First-principles data

According to DFT-LDA, Cu3Ti-type Cu3Sn (under biaxial strain of -2.4% in the (001) plane) has a volume of 13.3 Å³/atom. In the lab, unstrained Cu3Sn (Pmmn) shows a volume of 14.05 Å³/atom (diffraction).

According to SevenNet-0 (machine-learned potential), HfZr2CN2 (Imm2) (under +3.6% shear between [010] and [100]) has an energy relative to the unstrained cell of 4.833 meV/atom and a shear stress of 3.476 GPa.

At the GFN1-xTB (tight binding) level, ordered Si0.5Ge0.25Sn0.25 (P-4m2) (under biaxial strain of -2.4% in the (001) plane) (remark: without LO-TO splitting) shows a highest zone-center phonon frequency of 359 cm-1.

According to GGA-PBE, SmPtSi3 (I4mm) has a volume of 18.0 Å³/atom.

According to r²SCAN, Cd3Sn2MgO6 (P4mm) (remark: doubtful: it includes the strain energy of another functional's geometry) has a formation energy of -1.19 eV/atom.

At the vdW-DF-cx level, 1T-NbTe2 (P-3m1) shows a density of states within about 0.2 eV of the Fermi level of 0.659 states/eV per atom.

According to GGA-PBEsol, rutile WO2 has a formation energy of -1.97 eV/atom. Experiment gives WO2 (monoclinic, P21/c) a formation enthalpy of -589.5 kJ/mol (298 K).

At the GGA-PBEsol level, ScAuGe (P6_3mc) (under biaxial strain of +3% in the (11-20) plane) shows a volume of 18.8 Å³/atom. In experiments on unstrained ScAuGe (P63mc), the volume is 18.34 Å³/atom (diffraction).

According to vdW-DF-cx, Si3CGe2 (Cm) has a volume of 17.6 Å³/atom.

According to r²SCAN, HgBiO2 (R-3m) has a density of states within about 0.2 eV of the Fermi level of 0.530 states/eV per atom and a mean Fermi velocity of 3.455 10⁵ m/s.

According to GGA-PBEsol, Sn5CdO6 (Cm) has a mean distance from the Sn site to its 5 nearest neighbours of 2.450 Å.

At the PBE0@PBE level, ZrSi2O6 (C222) (under 1.5 GPa pressure) shows a calculated band gap of 7.58 eV.